First-principles data

BiInO3 (Pnma) / r2SCAN meta-GGA / net magnetization: 0.00 μB/atom
WO2Cl2 (Pmc2_1) / HSE06 hybrid DFT / theoretical minimum direct band gap: 3.32 eV; vs observed: WO2Cl2 (Cc): band gap = 2.8 eV (UV-vis diffuse reflectance)
SrSnP (P4/nmm) / r2SCAN+rVV10 / mass density: 4.65 g cm⁻³ / energy above the convex hull of competing phases: -29 meV atom⁻¹ / crystal binding energy relative to isolated atoms: 3.88 eV per atom / total DOS at the Fermi energy: 0.27 per eV per atom
CuBSeS (Pna2_1) / the study of doping limits (r2SCAN, against HSE06's band edges) / p-type pinning level E_pin − E_VBM: -0.80 eV / n-type Fermi-level pinning position below the conduction band edge: 2.13 eV